Calculated properties

Task: estimate the r²SCAN+rVV10 result for Sr(SH)Br [P63mc].
Answer: shear modulus 8 GPa and Young's modulus 21 GPa

Task: estimate the HSE06, on the structure from r²SCAN, of the electrons alone, at long wavelengths result for Gd6TeO12 [R-3].
Answer: refractive index 1.960 and birefringence 0.024

Q: What does HSE give for Na3YSi6O15 [C2/m]?
A: The calculated band gap is 6.5 eV.

Q: What does r²SCAN give for intermetallic MoRu8 (4 1 1) [I4/mmm]?
A: The surface energy is 2.8 J/m2.

Q: What does r²SCAN give for L21 Ru2VSi (remark: the magnetic order is undecided)?
A: The largest atomic moment is 0.94 μB, the magnetisation is 0.00 T, the size of the spin polarisation at Fermi level is 0.00 % and the lead of parallel spins over the best other order is -3 meV per magnetic atom.

Task: estimate the AMSET (on r²SCAN's bands) result for the calcium lead oxide Ca2PbO4 [Pbam].
Answer: mobility of electrons in the photodiode 83.9 cm²/(V s) and mobility of holes in the photodiode 6.6 cm²/(V s)

Q: What does HSE give for SrAg2GeS4 [I222]?
A: The formation energy is -0.9 eV/atom.

Q: What does r²SCAN+rVV10 give for Hf2Sb3Te [Pnnm]?
A: The calculated band gap is 0.0 eV.

Task: estimate the DD-r²SCANH with spin-orbit coupling result for rhombohedral BiAlO3 [R3c].
Answer: calculated band gap 4.3 eV

Task: estimate the r²SCAN result for intermetallic Ba2CaBi2 [Cmc21].
Answer: shear modulus 13 GPa and Young's modulus 34 GPa

Q: What does r²SCAN give for Hf2GeAs3 [P-4m2]?
A: The bulk modulus is 121 GPa.

Q: What does G0W0@r²SCAN give for Sc2BiTe [P63/mmc] (start: r²SCAN)?
A: The lifetime of electrons at 2 eV by G0W0 is 1.87 fs, the inelastic mean free path of electrons at 2 eV by G0W0 is 0.4 nm, the lifetime of holes at 2 eV by G0W0 is 9.6 fs, the inelastic mean free path of holes at 2 eV by G0W0 is 3.5 nm and the inelastic mean free path of electrons at 5 eV by G0W0 is 0.8 nm.

Q: What does Boltzmann equation in r²SCAN+rVV10 give for Y2SiTe [I41/amd] (temperature: 300, grain: 20)?
A: The mean width of the phonons, as a share of their frequency, at 300 K by the Boltzmann equation in r2SCAN is 0.76 % and the share of the lattice thermal conductivity that is tunnelling between modes at 300 K by the Boltzmann equation in r2SCAN is 1.20 %.

Q: What does HSE give for the lutetium hafnium oxide Lu2Hf2O7 [C2/m]?
A: The calculated least direct gap is 5.97 eV and the calculated band gap with spin-orbit coupling is 5.75 eV.

Q: What does HSE give for the calcium gadolinium telluride CaGd2Te4 [I-42d]?
A: The calculated least direct gap is 1.79 eV.

Task: estimate the r²SCAN+rVV10 result for CuGeAsSe [Pca21] (temperature: 300).
Answer: lattice thermal conductivity along c at 300 K by the Boltzmann equation in r2SCAN 8.10 W/(m K)

Q: What does r²SCANh give for the sodium erbium titanium oxide NaErTi2O6 [Pmn21] (remark: 4f levels left out)?
A: The calculated least direct gap is 3.90 eV and the calculated band gap with spin-orbit coupling is 3.81 eV.

Task: estimate the r²SCAN result for intermetallic Sc3Ga3Al [Cmcm].
Answer: phonon-limited resistivity at 300 K 54 μΩ cm

Q: What does r²SCAN give for the titanium niobium carbide Ti3Nb2C4 [C2/m]?
A: The formation energy is -0.9 eV/atom.

Task: estimate the r²SCAN result for intermetallic Tb2RhAl3 [R-3m].
Answer: formation energy -0.8 eV/atom

Task: estimate the phonons alone in r²SCAN, at 300 K result for intermetallic Ta7Mo5 [P4/mmm].
Answer: mean free path of electrons at 300 K in r2SCAN 7.7 nm

Q: What does HSE give for the manganese vanadium oxide MnV2O5 [Cmcm] (remark: without scattering by spins)?
A: The lattice thermal conductivity along a at 300 K by the Boltzmann equation in HSE06 is 9.33 W/(m K), the lattice thermal conductivity along b at 300 K by the Boltzmann equation in HSE06 is 8.38 W/(m K), the lattice thermal conductivity along c at 300 K by the Boltzmann equation in HSE06 is 9.35 W/(m K), the mean lattice thermal conductivity with one isotope of each element at 300 K by the Boltzmann equation in HSE06 is 9.02 W/(m K) and the lattice thermal conductivity in its best direction at 300 K by the Boltzmann equation in HSE06 is 9.35 W/(m K).

Task: estimate the r²SCAN result for the calcium platinum indium phosphide Ca2Pt7InP3 [I-4m2].
Answer: density 12.31 g/cm³, energy above competing phases -34 meV/atom, cohesive energy 5.30 eV/atom and states at Fermi level 0.31 per eV per atom

Task: estimate the r²SCAN+U result for corundum-type V2O3 [R-3c] (remark: without LO-TO splitting).
Answer: highest zone-center phonon frequency 649 cm-1

Task: estimate the r²SCAN+rVV10 result for YAgTe2 [P-421m].
Answer: static dielectric constant 17

Task: estimate the Boltzmann equation in r²SCAN, with Ag's mass set to 63.5 result for the silver magnesium indium sulfide AgMg2InS4 [Pmn21] (temperature: 300, mass of: Ag, mass: 63.5).
Answer: mean lattice thermal conductivity at 300 K by the Boltzmann equation in r2SCAN, with one element's mass changed 3.47 W/(m K), lattice thermal conductivity in its best direction at 300 K by the Boltzmann equation in r2SCAN, with one element's mass changed 3.82 W/(m K), lattice thermal conductivity in its worst direction at 300 K by the Boltzmann equation in r2SCAN, with one element's mass changed 3.05 W/(m K), ratio of the best direction's lattice thermal conductivity to the worst's at 300 K by the Boltzmann equation in r2SCAN, with one element's mass changed 1.25, mean lattice thermal conductivity with one isotope of each element at 300 K by the Boltzmann equation in r2SCAN, with one element's mass changed 3.50 W/(m K) and mean width of the phonons, as a share of their frequency, at 300 K by the Boltzmann equation in r2SCAN, with one element's mass changed 2.09 %

Task: estimate the HSE06+D3 result for In2AsP [I-42d].
Answer: formation energy -0.3 eV/atom

Q: What does r²SCAN+rVV10 give for zinc blende MgTe?
A: The lattice thermal conductivity along a at 300 K by the Boltzmann equation in r2SCAN is 15.29 W/(m K), the lattice thermal conductivity along b at 300 K by the Boltzmann equation in r2SCAN is 15.29 W/(m K), the lattice thermal conductivity along c at 300 K by the Boltzmann equation in r2SCAN is 15.29 W/(m K), the free path beyond which half of the heat is carried at 300 K by the Boltzmann equation in r2SCAN is 122.8 nm, the mean lattice thermal conductivity with one isotope of each element at 300 K by the Boltzmann equation in r2SCAN is 16.04 W/(m K) and the share of the heat-carrying phonons' scattering that is by four-phonon collisions at 300 K by the Boltzmann equation in r2SCAN is 18.0 %.

Task: estimate the r²SCAN result for the strontium aluminum arsenide Sr3AlAs3 [Cmce].
Answer: volume 29 Å³/atom
Experimentally, it has a volume of 28.48 Å³/atom (200 K, diffraction).

Q: What does r²SCAN give for the (0001) surface of HgWN2 [P63/mmc]?
A: The work function is 4.8 eV.

Q: What does HSE give for α-Si3N4 [P31c]?
A: The calculated least direct gap is 6.20 eV.
When it is measured, the optical gap is 5.6 eV (powder, diffuse reflectance edge).

Task: estimate the r²SCAN result for LaMnPN [P4/nmm].
Answer: shear modulus 96 GPa and Young's modulus 241 GPa